DFT results

crystal, space group, system, functional, remark, result, observed
Y7CdGa16, P6/mmm, element: Cd, "r²SCAN, harmonic", -, "lowest optical phonon at Γ (negative if imaginary) by r2SCAN -25 cm⁻¹; highest phonon at Γ without the LO shift by r2SCAN 276 cm⁻¹; lowest phonon among the waves that double the cell (negative if imaginary) by r2SCAN -33 cm⁻¹; most imaginary phonon (negative, or 0 if there is none) by r2SCAN -33 cm⁻¹; top of the phonon spectrum by r2SCAN 280 cm⁻¹", -
Y3W2SbO12, "P2, No. 3", -, hybrid DFT (HSE06), -, calculated band gap 2.85 eV, -
ZrTiTe2, "P-6m2, No. 187", -, r²SCAN+rVV10, -, calculated band gap 0.00 eV, -
Hf13Mo3N16, "P3m1, No. 156", -, DFT (r2SCAN), -, volume 11.3 Å³ per atom, -
GdYBi16As6Te18, "P1, No. 1", -, r²SCAN+rVV10, with spin-orbit coupling, energy above competing phases 100 meV/atom, -
diphosphorus pentoxide, "P4_12_12, No. 92", -, DFT (r2SCAN), -, calculated least direct gap 5.06 eV, -
LiCuZnAl2Se2S3, "C222_1, No. 20", -, DFT (r2SCAN), -, volume 20.4 Å³ per atom, -
arsenic monoxide, "P3m1, No. 156", -, DFT (r2SCAN), -, density 3.04 g/cm³; energy above competing phases 47 meV/atom; cohesive energy 3.86 eV/atom, -
MgCd2BeTe4, "I-4, No. 82", (103) facet, DFT-PBEsol, -, surface energy 0.45 J/m², -
Sc3GeSi4, "P-6, No. 174", -, DFT-PBEsol, -, formation energy -0.69 eV per atom, -
WGaSn, "P4/nmm, No. 129", -, DFT (r2SCAN), -, shear modulus 88.1 GPa; Young's modulus 221 GPa, -
ScHf3C3, "P2/m, No. 10", -, r²SCAN+rVV10, -, shear modulus 134 GPa; Young's modulus 321 GPa, -
rhombohedral aluminium fluoride, -, -, hybrid DFT (HSE06), -, calculated band gap 10.53 eV, band gap = 11.0 eV (approximate value)
Rb2HfO3, "Cmcm, No. 63", point defect He(i), DFT (r2SCAN), -, change of the cell's net moment with one He atom added 0.00 μB, -
Ca3SnO, "P6_3/mmc, No. 194", -, hybrid DFT (HSE06), -, volume 22.9 Å³ per atom, Ca3SnO (Pm-3m): volume = 22.59 Å³/atom (diffraction)
Ba2SrUO6, "Fm-3m, No. 225", temperature: 2400, "PET-OMat, by classical dynamics", -, mean linear thermal expansion from 300 K to 2400 K in dynamics under a universal potential 15.6 10⁻⁶/K, -